{"compound": "In2CuPd3", "space_group": "P3m1, #156", "method": "optB86b-vdW", "calculated band gap [eV]": 0.00}
{"compound": "Pb5BeS4Te2", "space_group": "P3m1, #156", "method": "PBEsol", "calculated band gap [eV]": 0.61}
{"compound": "β-TaLi3O4", "system": "ε_[100] = -2%, uniaxial", "method": "r2SCAN", "remark": "doubtful", "m_e* [m_e]": 1.73}
{"compound": "C18H10F6", "space_group": "P-1, #2", "system": "pressure: 4 GPa", "method": "HSE06+D3", "calculated E_g (direct) [eV]": 1.723}
{"compound": "Bi2O2Se", "space_group": "I4/mmm", "method": "DD-r²SCANH", "strong-absorption onset (α = 10 μm⁻¹) [eV]": 2.324, "spectral reflectance at 589 nm [%]": 37.18, "refractive index at 589 nm": 4.124, "absorption index k at 589 nm": 0.031, "refractive index at 193 nm": 1.572, "absorption index k at 193 nm": 2.649}
{"compound": "α-SnSe", "space_group": "Pnma", "system": "-1.5% uniaxial strain along [001]", "method": "vdW-DF-C09", "orientationally averaged effective hole mass (harmonic average) [m_e]": 0.303, "experiment": "unstrained SnSe (orthorhombic, Pnma): hole mass = 0.15 m_e (density-of-states)"}
{"compound": "Pb6Sr2RaAs6", "space_group": "P-31m, #162", "method": "MS0", "mean atomic volume [Å^3/atom]": 31.6}
{"compound": "Al2Ga4N5P", "space_group": "Cm, #8", "method": "SevenNet-l3i5 (machine-learned potential)", "formation energy [eV atom⁻¹]": -0.57}
{"compound": "Bi2O3", "space_group": "P-421c", "method": "r2SCAN", "unit cell dimension a [Å]": 7.852, "c lattice constant [Å]": 5.626, "crystal density [g/cm^3]": 8.923, "⟨d_NN⟩ [Å]": 2.120, "experiment": "a = 7.739, c = 5.636 Å (diffraction), density = 9.17 g/cm³ (β, metastable phase)"}
{"compound": "Ta2Sn2O7", "space_group": "C2/m, #12", "system": "(001) in-plane biaxial strain of +1%", "method": "r2SCAN", "unit cell dimension a [Å]": 8.227, "b lattice parameter [Å]": 6.957, "c lattice constant [Å]": 5.436, "crystal density [g/cm^3]": 7.606, "⟨d_NN⟩ [Å]": 1.949, "shortest center-to-vertex distance in the Ta coordination polyhedron [Å]": 1.880, "experiment": "unstrained Ta2Sn2O7 (sukulaite, Fd-3m): density = 8.33 g/cm³ (synthetic)"}
{"compound": "W3Ti", "space_group": "Immm, #71", "method": "LDA", "average DOS within approximately ±0.2 eV of the Fermi level [states/eV per atom]": 0.731, "average electron speed at the Fermi level [10⁵ m/s]": 4.507}
{"compound": "Al2Ni4ZrSc", "space_group": "P-6m2, #187", "method": "WC", "average DOS within approximately ±0.2 eV of the Fermi level [states/eV per atom]": 0.755}
{"compound": "AlCuPtSc", "space_group": "F-43m, #216", "method": "HSE06", "formation energy [eV atom⁻¹]": -0.92}
{"compound": "PtEuGe3", "space_group": "I4mm, #107", "system": "shear strain of +0.75% between the [100] and [001] directions", "method": "PBEsol", "total magnetic moment per atom [μ_B/atom]": 1.36, "experiment": "unstrained PtEuGe3 (BaNiSn3-type tetragonal, I4mm): saturation moment per atom = 1.3 μB (single crystal, in a saturating field, 1.85 K, magnetisation)"}
{"compound": "Al2CdO4", "space_group": "Imma, #74", "system": "+4.5% biaxial strain in (001), no Poisson relaxation", "method": "r2SCAN", "m_e* [m_e]": 0.29}
{"compound": "AlGeP", "space_group": "P3m1, #156", "method": "OFR2", "median photon energy hν for optical transitions [eV]": 4.229}
{"compound": "MgCa4Sr", "space_group": "P4/mmm, #123", "method": "PBEsol", "average DOS within approximately ±0.2 eV of the Fermi level [states/eV per atom]": 1.156, "Voigt–Reuss–Hill shear modulus [GPa]": 7.55, "polycrystalline Young's modulus (Hill) [GPa]": 19.92, "C11 [GPa]": 25.11, "C12 [GPa]": 14.70, "C13 [GPa]": 16.79}
{"compound": "Sc3Te4", "space_group": "I-43d, #220", "system": "fixed Np3Te4 cell", "method": "HSE06", "calculated band gap [eV]": 0.00}
{"compound": "RhC4N2H4Br2", "space_group": "Cmmm, #65", "method": "rVV10", "lowest zone-centre optic mode frequency (negative when imaginary) [cm⁻¹]": -29.80}
{"compound": "SnZnGePAs", "space_group": "P1, #1", "system": "(001) in-plane biaxial strain of +1%", "method": "LDA", "mean atomic volume [Å^3/atom]": 21.2}
{"compound": "Al8Fe4Hf", "space_group": "I4/mmm, #139", "system": "pressure: 7.5 GPa", "method": "LDA", "total magnetic moment per atom [μ_B/atom]": 0.30}
{"compound": "NiAg4Cu3", "space_group": "C2/m", "method": "SevenNet-0 (machine-learned potential)", "formation energy [eV atom⁻¹]": 0.16}
{"compound": "Au2MnCa", "space_group": "Fm-3m, #225", "method": "WC", "total magnetic moment per atom [μ_B/atom]": 1.08}
{"compound": "Cr2SrKRbO8", "space_group": "R3m, #160", "system": "(0001) in-plane biaxial strain of +4.5%", "method": "PBEsol", "mean atomic volume [Å^3/atom]": 16.2}